Crystal	Space group	Case	Theory	Remark	Result	lab value
In2Ga3AlAs6	C222	+1.5% biaxial strain in the (001) plane	vdW-DF-cx	-	calculated band gap 0.20 eV	-
InB2N3	P6_3/m	-	evGW0@r²SCAN	-	calculated band gap 3.35 eV	-
krypton (Kr)	Fm-3m	-	rVV10	-	atomic volume 42.1 Å^3/atom	-
Mg3Sc2O6	R3m	-	HSE06	-	calculated Eg^dir 4.607 eV; reciprocal of the direction-averaged inverse hole effective mass 1.352 mₑ; Hill shear modulus 62.88 GPa; Young's modulus (Voigt–Reuss–Hill average) 164.8 GPa; elastic stiffness constant C11 247.4 GPa; elastic stiffness constant C12 137.8 GPa	-
SbAlO3	Cm	-	OFR2	-	atomic volume 11.8 Å^3/atom	-
AgCrP2S6	P2/c	+2.4% uniaxial strain along [001], other dimensions held	HSE12s	not the ground state	highest spin magnetic moment among all atomic sites 3.143 Bohr magnetons	-
SnO2	I4/m	+1.12% shear strain between [100] and [001]	MACE-MPA-0 (machine-learned potential)	-	energy difference ΔE with respect to the unstrained lattice 0.307 meV per atom; shear stress 0.562 GPa	-
TiB	Pnma	+4.5% uniaxial strain along [100]	PBEsol	-	atomic volume 10.7 Å^3/atom	unstrained TiB (Pnma): volume 10.67 Å³/atom (diffraction)
LiTiRhSn	F-43m	-	LDA	-	ν_VRH 0.302; aggregate compressional wave velocity VP 5.584 km s⁻¹; aggregate shear-wave velocity VS 2.976 km s⁻¹; elastic-constant Debye temperature TD 404.3 K	-
K2ZnCl2Br2	I4/mmm	lattice parameters set to K2CdCl2Br2 values	HSE06	-	calculated Eg^dir 4.280 eV	-
Fe4PtPd	F-43m	+2% [001] uniaxial strain, lateral dimensions fixed	BEEF-vdW	-	density of states within about 0.2 eV of the Fermi energy 0.733 states/eV per atom; spin polarization P close to the Fermi level -7.16 %; highest spin magnetic moment among all atomic sites 2.405 Bohr magnetons	-
Pb3CdSe4	Amm2	-	r2SCAN	doubtful	extinction coefficient k at 589 nm 1.483	-
Ga2AlN2P	P6_3mc	uniaxial strain ε = -4.5% along [1-100]	HSE06	-	density of states within about 0.4 eV of the Fermi energy 0.033 states/eV per atom	-
Ag3TlZrS4	P-43m	-	PBEsol	-	atomic volume 26.0 Å^3/atom	-
Co2AgAl	P4/mmm	-	HSE06	doubtful: it relaxed to a cell whose proportions differ from the given one's by over 8%	density of states within about 0.2 eV of the Fermi energy 0.236 states/eV per atom; spin polarization P close to the Fermi level 7.36 %; highest spin magnetic moment among all atomic sites 1.907 Bohr magnetons	-
Co2PdFe4	I4mm	-	MACE-MPA-0 (machine-learned potential)	-	atomic volume 12.3 Å^3/atom	-
C18H12Br4	P-1	biaxial ε∥ = +1.2%, (001) plane	HSE06+D3	-	atomic volume 13.4 Å^3/atom	-
Sr5B3O9F	Cm	-	HSE06	-	calculated band gap 5.52 eV	-
Mg2PdAl	P6_3/mmc	-	r2SCAN	-	density of states within about 0.2 eV of the Fermi energy 0.289 states/eV per atom; Hill shear modulus 46.87 GPa; Young's modulus (Voigt–Reuss–Hill average) 118.0 GPa; elastic stiffness constant C11 158.7 GPa; elastic stiffness constant C12 72.70 GPa; elastic stiffness constant C13 40.83 GPa	-
VFePd4	Cmmm	-	r2SCAN	doubtful	density of states within about 0.4 eV of the Fermi energy 0.642 states/eV per atom; Hill shear modulus 73.82 GPa; Young's modulus (Voigt–Reuss–Hill average) 194.0 GPa; highest spin magnetic moment among all atomic sites 3.334 Bohr magnetons; ν_VRH 0.314; aggregate compressional wave velocity VP 5.141 km s⁻¹	-
In2BiSe	R-3m	-	MACE-MPA-0 (machine-learned potential)	-	min. optical phonon freq. at Γ (imag. as negative) 51.94 cm⁻¹	-
C6H2B2Cl2S4	P-1	at a pressure of 2 GPa	rVV10	-	calculated band gap 3.00 eV	-
Pd6AlSn	Amm2	-	PET-OMat-S (machine-learned potential)	-	formation energy -0.57 eV atom⁻¹	-
Mg4IrPtAl2	P-6m2	biaxial ε∥ = +1%, (0001) plane	r2SCAN	-	cell length a 4.366 Å; c lattice constant 8.591 Å; ρ_calc 6.306 g cm⁻³; average nearest-neighbor distance ⟨dNN⟩ 2.679 Å; d_min(Pt–first shell) 2.520 Å; longest Pt bond length in the first coordination shell 2.520 Å	-
ZrW2MoSe3S5	Pm	uniaxial strain ε = -0.5% along [100]	r²SCAN+D3(BJ)	-	longest Zr bond length in the first coordination shell 2.680 Å; ⟨ε⊥⟩ 0.102 %	-
TaCo2Al3	P4/mmm	-	PBEsol	-	atomic volume 12.9 Å^3/atom	-
Ga3Al5N7As	P3m1	-	PET-OMat-S (machine-learned potential)	-	min. optical phonon freq. at Γ (imag. as negative) 28.63 cm⁻¹	-
LuNiGa5	P4/mmm	biaxial ε∥ = +1.5%, (001) plane	r²SCAN+SOC	-	atomic volume 16.9 Å^3/atom	-
Rb2BaSn2Se4	C2/m	-	PET-OMat-S (machine-learned potential)	-	formation energy -1.06 eV atom⁻¹	-
HfZrSbAs	P3m1	-	r2SCAN	-	atomic volume 22.0 Å^3/atom	-
LuSeO3F	P-1	-	r2SCAN	-	atomic volume 15.5 Å^3/atom	-
AcCuTeO6	P312	-	SevenNet-l3i5 (machine-learned potential)	-	elastic stiffness constant C44 54.18 GPa; ν_VRH 0.337; aggregate compressional wave velocity VP 5.031 km s⁻¹; aggregate shear-wave velocity VS 2.494 km s⁻¹; elastic-constant Debye temperature TD 346.4 K	-